crystal  space group  case  functional  result  observed
MgSiN2  P3m1  +1% biaxial strain in the (0001) plane  RPBE  minimum optical phonon frequency ω_min at the Γ point (imaginary modes negative) 212.2 cm-1  -
CsCl-type AgMg  -  -  PBEsol  formation energy -0.25 eV per atom  formation enthalpy = -36.9 kJ/mol (at 273 K, by solution calorimetry)
Mg3SeTe2  Imm2  +0.75% biaxial strain in the (010) plane  r2SCAN  longest Te–X distance (X = first-shell neighbor) 2.800 Å; relative change in the (010) interplanar spacing -0.641 %  -
TiSiC2  P3m1  -  SevenNet-0 (machine-learned potential)  atomic volume 11.7 Å³/atom  -